DFT results

1. In2PAs (space group P3m1, #156): HSE06@PBE calculated VBM–CBM gap 0.78 eV
2. Sb4S3Se3 (space group P2_1/m, #11), +1% biaxial strain in the (001) plane, other dimensions held: HSE calculated VBM–CBM gap 1.36 eV [experimental value: Sb4S3Se3 (alloy, Pnma): band gap 1.33 eV (nanostructure, optical absorption)]
3. SrAl2HfO6 (space group R32, #155): HSE calculated VBM–CBM gap 5.28 eV
4. ScMgBiSb (space group P4/nmm, #129), on the lattice of LaMgBiSb: GGA-PBE calculated VBM–CBM gap 0.00 eV
5. Ruddlesden-Popper Ba2SnO4 (space group I4/mmm, #139), +3% biaxial strain in the (001) plane, other dimensions held: DFT-LDA calculated VBM–CBM gap 2.25 eV
6. GeBi2Sb2Te7 (space group P3m1), -1.6% biaxial strain in the (0001) plane: AM05 calculated VBM–CBM gap 0.32 eV
7. VSnSe4 (space group P3m1), at 1.5 GPa: DFT-LDA calculated VBM–CBM gap 0.00 eV
8. Sr3CdF8 (space group Pm-3m): HSE06@PBE calculated VBM–CBM gap 6.83 eV
9. Ga6AlAs6Sb (space group Cm, #8): DFT-LDA calculated VBM–CBM gap 0.34 eV
10. InGaO3 (space group R-3): HSE06@PBE calculated VBM–CBM gap 3.28 eV [experimental value: InGaO3 (β-Ga2O3 type, C2/m): band gap 3.3 eV (approximate)]
11. Ca2MgPdCd (space group Imm2, #44): GGA-PBEsol calculated VBM–CBM gap 0.00 eV
12. InGaPAs (space group P3m1): GW (G0W0@PBE) calculated VBM–CBM gap 0.56 eV
13. InBN2 (space group P-4m2), +0.5% uniaxial strain along [110]: HSE06@PBE calculated VBM–CBM gap 1.78 eV
14. KLaSn2O6 (space group P4/mmm), +2.4% biaxial strain in the (001) plane: r²SCAN (remark: doubtful) calculated VBM–CBM gap 1.85 eV
15. GaAs, on the lattice of GaP: revTPSS calculated VBM–CBM gap 1.15 eV [experimental value: unstrained GaAs (zincblende, F-43m): band gap 1.5 eV]
16. NiAs-type MoN (space group P63/mmc), +1.5% uniaxial strain along [0001]: GGA-PBE calculated VBM–CBM gap 0.00 eV [experimental value: unstrained MoN (P63mc): band gap 0 eV (a metal, no gap)]
17. CuAlCl4 (space group Cmmm, #65): LAK calculated VBM–CBM gap 1.93 eV [experimental value: CuAlCl4 (P-42c): optical gap 4.39 eV (powder, diffuse reflectance)]
18. MnP-type FeP, +3% biaxial strain in the (010) plane: r²SCAN calculated VBM–CBM gap 0.00 eV
19. CdI2-type HfS2: GW (G0W0@LDA) calculated VBM–CBM gap 1.86 eV [experimental value: band gap 2.01 eV (CdI2-type layered hexagonal, single crystal, 300 K, optical absorption)]
20. MnPt3O8 (space group C2/m, #12), -1.5% biaxial strain in the (001) plane: GGA-PBE (remark: doubtful: the gap is so narrow that the bands may be crossed or inverted) calculated VBM–CBM gap 0.03 eV
21. PbMgSSe (space group Pmm2): revPBE calculated VBM–CBM gap 0.90 eV
22. Mo2S3Te, free-standing 2D crystal, -3% biaxial strain in its plane: HSE06@PBE calculated VBM–CBM gap 1.70 eV
23. In2GaAlO6 (space group Cm, #8): GGA-PBEsol calculated VBM–CBM gap 1.36 eV
24. GaB3N2As2 (space group Pmm2, #25): HSE06@PBE calculated VBM–CBM gap 0.78 eV
25. GeSiO4 (space group Cmmm, #65), at 4 GPa: HSE06@PBE calculated VBM–CBM gap 4.85 eV
26. Pb2CrReO6 (space group Fm-3m): GGA-PBEsol (remark: doubtful) calculated VBM–CBM gap 0.00 eV
27. HfPdSi (space group Pnma, #62), at 10 GPa: GGA-PBE calculated VBM–CBM gap 0.00 eV
28. TaSiCSn (space group Pmm2, #25): AM05 calculated VBM–CBM gap 0.00 eV
29. SnWS5 (space group C2, #5), +1.5% shear strain between [010] and [100]: HSE06@PBE (remark: doubtful: the cells may differ in a second way, such as a distortion that only some of them made, so their differences needn't come from the stated change) calculated VBM–CBM gap 1.10 eV
30. Mn2NiO3 (space group P-3m1, #164), -1.6% uniaxial strain along [0001]: GGA-PBEsol calculated VBM–CBM gap 0.00 eV
31. Hg2Mg3S4Se (space group R3m, #160): GGA-PBE calculated VBM–CBM gap 0.26 eV
32. ZnSe, -0.5% biaxial strain in the (001) plane: GGA-PBEsol calculated VBM–CBM gap 1.23 eV [experimental value: unstrained ZnSe (F-43m): band gap 2.8 eV (0 K)]